Computed values

When Ge3SnO8 (Cmmm) is calculated with r²SCAN, the mass density is 6.443 g/cc, the average nearest-neighbour interatomic distance is 1.901 Å, the unit-cell edge length a is 6.313 Å, the unit-cell edge length b is 6.408 Å, the cell parameter along the c axis is 5.920 Å and the average distance from the Sn site to its 6 nearest neighbors is 2.027 Å. When Ga2TeSe (R3m) is calculated with mBEEF (remark: doubtful: it includes the strain energy of another functional's geometry), the formation energy from the elements is -0.47 eV/atom. When Co2Al3RuCu2 (I4mm) is calculated with r²SCAN, the mass density is 7.084 g/cc, the average nearest-neighbour interatomic distance is 2.488 Å, the unit-cell edge length a is 4.041 Å, the cell parameter along the c axis is 12.26 Å, the Ru–neighbour distance averaged over the 12 closest atoms is 2.660 Å and the Al–neighbour distance averaged over the 12 closest atoms is 2.638 Å. When CdZnHg2STe3 (Amm2) is calculated with GGA-PBEsol, the formation energy from the elements is -0.29 eV/atom. When Li2Mg2SbBi (P4mm) is calculated with r²SCAN, the V/N is 24.8 Å³ per atom. We ran HSE on GeTiO4 (P2/c) and found that its calculated lowest direct band-gap energy E_dir is 4.224 eV. When ordered Mg0.2Cd0.8O (I4/m) is calculated with HSE, the formation energy from the elements is -1.35 eV/atom. When ordered BaZr0.5Ti0.5N2 (P4mm) is calculated with LDA, the formation energy from the elements is -1.60 eV/atom. We ran r²SCAN on ordered TaIn0.5Al0.5 (I-4m2) (on the lattice of Zr2InAl) and found that its average nearest-neighbour interatomic distance is 2.947 Å and its average distance from the Ta site to its 12 nearest neighbors is 3.116 Å. We ran r2SCAN+D3(BJ) on P2SSe2 (C2/m) and found that its formation energy from the elements is -0.03 eV/atom. When SrAgGe3 (I4mm) is calculated with optB88-vdW (remark: doubtful: it includes the strain energy of another functional's geometry), the formation energy from the elements is -0.30 eV/atom. When RbSbO2 (C2/c) is calculated with GGA-PBEsol, the V/N is 20.7 Å³ per atom. We ran PET-OMat-S (machine-learned potential) on Hf3Zn (Pm-3m) and found that its V/N is 20.0 Å³ per atom. When ZrSn3O8 (Cm) is calculated with HSE, the mass density is 5.622 g/cc, the average nearest-neighbour interatomic distance is 1.985 Å, the unit-cell edge length a is 13.02 Å, the unit-cell edge length b is 3.963 Å, the cell parameter along the c axis is 6.884 Å and the lattice parameter β (conventional cell) is 106.8 °. We ran HSE on alpha-MoTe2 (+1% uniaxial strain along [0001]) and found that its calculated band-gap energy is 1.25 eV. Measurements on unstrained MoTe2 (P63/mmc) find a band gap of 1.0 eV (single crystal, resistivity versus temperature). We ran r²SCAN on RbLi2ScAs2 (P-3m1) and found that its calculated band-gap energy is 1.11 eV. When cubic InN (-3% biaxial strain in the (110) plane) is calculated with SevenNet-l3i5 (machine-learned potential), the V/N is 15.7 Å³ per atom. Experiment gives unstrained InN (P63mc) a volume of 15.39 Å³/atom (diffraction). We ran r2SCAN+SOC on Sr2La4Pd3Pt3 (I4/mmm) (remark: doubtful: it includes the strain energy of another functional's geometry) and found that its formation energy from the elements is -0.89 eV/atom. We ran HSE on Mg2ZnSSe2 (Imm2) and found that its V/N is 24.0 Å³ per atom. We ran optPBE-vdW on Ba2Ag6SnPb (Amm2) (remark: doubtful: the cell and its end members may not have kept one structure) and found that its mixing enthalpy with respect to I4mm BaAg3Sn and I4mm BaAg3Pb is -0.638 meV atom⁻¹. We ran PET-OMat-S (machine-learned potential) on PbSi4C (Imm2) (-3.6% uniaxial strain along [010], other dimensions held) and found that its min. optical phonon freq. at Γ (imag. as negative) is 73.27 cm⁻¹. When NbTi2RuN4 (P3m1) (on the lattice of NbMo2RuN4) is calculated with HSE, the electronic density of states near the Fermi level (within about 0.2 eV) is 0.290 states/eV per atom. When ordered Mg0.25Zn0.75ZrBi (I4mm) is calculated with GGA-PBEsol, the vL (polycrystal) is 3.659 km/s, the S-wave velocity of the polycrystalline material is 1.994 km/s and the Debye temperature from elastic constants is 234.5 K. We ran r2SCAN+D3(BJ)-ATM on ZrSnBr8 (P2) (remark: without LO-TO splitting) and found that its ω_max(Γ) is 284 cm⁻¹.